DFT results

Mg3SrS4 [Cmmm, No. 65]; BEEF-vdW; formation energy: -1.63 eV per atom
Be2SnSiP4 [I-4]; r2SCAN; formation energy: -0.36 eV per atom
Li2O [Pnma, No. 62], +0.8% uniaxial strain along [100]; PBEsol (remark: without LO-TO splitting); highest zone-center phonon frequency: 666 cm⁻¹ [measured: unstrained Li2O (antifluorite, Fm-3m): highest zone-centre phonon 520 cm⁻¹ (powder, Raman spectroscopy)]
TaCsOBrCl3 [P1, No. 1]; r²SCAN+D3(BJ); formation energy: -2.12 eV per atom
Ir4Zr3HfCa2 [C222, No. 21]; PET-OMAD-S (machine-learned potential); volume: 21.8 Å³ per atom
Ga3Al2P2Sb3 [R3m]; r2SCAN (remark: doubtful); mean electron effective mass: 0.18 electron masses
Zn2Pd3Ti [P4/mmm, No. 123]; GAM; formation energy: -0.51 eV per atom
MgNaTeI [P3m1, No. 156]; HSE06; mean electron effective mass: 0.20 electron masses
La2AgAu3Si4 [C222]; r2SCAN; mean distance from Au to its 4 nearest neighbours: 2.587 Å
In4HgSb4S [R3m, No. 160]; r2SCAN (remark: without LO-TO splitting); highest zone-center phonon frequency: 299 cm⁻¹
MgCd2SeTe2 [Imm2, No. 44]; PBEsol (remark: doubtful); mean electronic relative permittivity: 7.369; mean lattice thermal conductivity at 300 K: 3.865 W/(m K); mean lattice thermal conductivity at 300 K with a single isotope of each element: 3.934 W/(m K); long-wavelength refractive index (mean over directions): 2.715
NiAg4Sn [C2/m]; MACE-MPA-0 (machine-learned potential) (remark: doubtful: it relaxed to a cell whose proportions differ from the given one's by over 8%); lowest optical phonon at the zone centre (negative if imaginary): 52.33 cm⁻¹
PtTe5 [P2/m, No. 10], +3.38% shear strain between [010] and [100]; PBEsol+SOC; calculated band gap: 0.00 eV
AgKO2 [C2/c, No. 15]; HSE06 (remark: without LO-TO splitting); highest zone-center phonon frequency: 616 cm⁻¹
Sc3HfSn2N2 [P3m1]; PBEsol (remark: without LO-TO splitting); highest zone-center phonon frequency: 522 cm⁻¹
Mo2Sn3Ge [Fmm2]; PET-OMat-S (machine-learned potential) (remark: without LO-TO splitting); highest zone-center phonon frequency: 238 cm⁻¹